InGa2P2As (I-4m2), (001) biaxial strain, ε = +1.2% | BEEF-vdW | calculated E_g 0.42 eV
SrLaAgCu (F-43m), using the CaLaAgCu cell parameters | DFT-LDA | calculated E_g 0.00 eV
ordered Ta1.5Nb0.5MoC3 (P3m1) | HISS | calculated E_g 0.00 eV
tetragonal zirconia, +2% [001] uniaxial strain | HSE12 | calculated E_g 6.29 eV [experiment: unstrained ZrO2 (tetragonal, P42/nmc): band gap = 5.8 eV]
ordered LuAl0.5Ga0.5N2 (C2/m), using the Sc2AlGaN4 cell parameters | HSE06 hybrid DFT | calculated E_g 1.86 eV
Ca2ZnNi2 (Immm), (100) biaxial strain, ε = +0.8% | MS2 | calculated E_g 0.00 eV
Mg2Hg4Se5S (Cm) | evGW0@r²SCAN | calculated E_g 1.11 eV
NbPtGe (P6_3mc) | HSE06 hybrid DFT | calculated E_g 0.00 eV [experiment: NbPtGe (Pnma): band gap = 0 eV (metallic, no gap)]
CdAs2PbO6 (R3) | DSH | calculated E_g 3.16 eV
fluorite-type SrCl2 (Fm-3m), +2.4% biaxial strain in the (111) plane | HSE06 hybrid DFT | calculated E_g 6.40 eV [experiment: unstrained SrCl2 (Fm-3m): band gap = 7.5 eV]
BaSrTlTaO6 (F-43m) | HSEsol | calculated E_g 4.44 eV
ordered GaTe0.25Se0.5S0.25 (Cm) | HSE06+D3(BJ) | calculated E_g 1.53 eV
Ca4Cu4SbAs3 (I4mm), at 20 GPa | HSE06 hybrid DFT | calculated E_g 0.00 eV
Al7P2As2Sb3 (I-4m2) | DFT (PBEsol) | calculated E_g 0.78 eV
ordered BaS0.5Se0.5 (R-3m), -2.4% [0001] uniaxial strain | HSE06 hybrid DFT | calculated E_g 2.93 eV
ScNb4Cu (P4/mmm), using the ScZr4Cu cell parameters | HSE03 | calculated E_g 0.00 eV
MgPb2ZnSe4 (P-42m) | HSE06 hybrid DFT | calculated E_g 1.04 eV
Rb2CdGeS4 (I-4), using the K2CdGeS4 cell parameters | DFT (PBEsol) | calculated E_g 2.30 eV
BaSr2CaSe4 (Cmmm) | r2SCAN meta-GGA | calculated E_g 2.45 eV
In5PBi2Sb2 (C2/m) | vdW-DF-cx | calculated E_g 0.00 eV
TaAu3 (P6_3/mmc), using the TaRh3 cell parameters | HSE06 hybrid DFT | calculated E_g 0.00 eV
YSH (P-6m2) | HSE06 hybrid DFT | calculated E_g 2.51 eV
Sr2CAs2ClBr (Cm) | DD-r²SCANH | calculated E_g 2.42 eV
SrPbFeNbO6 (F-43m) | r²SCAN+SOC (remark: not the ground state) | calculated E_g 0.92 eV
Fr2K3Cl5 (C2/m) | DD-r²SCANH | calculated E_g 8.00 eV
Ba2ZrS2Se2 (I4/mmm) | HSE06 hybrid DFT | calculated E_g 1.20 eV
ordered HgSe0.25Te0.75 (P3m1) | revPBE0 | calculated E_g 0.49 eV
Al4CSO3 (Cmc2_1) | DD-RSH-CAM | calculated E_g 6.29 eV
TiPtSi (P63mc) | HSE06 hybrid DFT | calculated E_g 0.00 eV
monoclinic yttrium oxide (C2/m), +0.75% [100] uniaxial strain | DD-RSH-CAM | calculated E_g 7.07 eV [experiment: unstrained Y2O3 (cubic, Ia-3): band gap = 5.6 eV]
SrPbZnO2ICl (Cm) | HSE06 hybrid DFT | calculated E_g 3.62 eV
W2CSi (Pmn2_1) | HSE06 hybrid DFT | calculated E_g 0.00 eV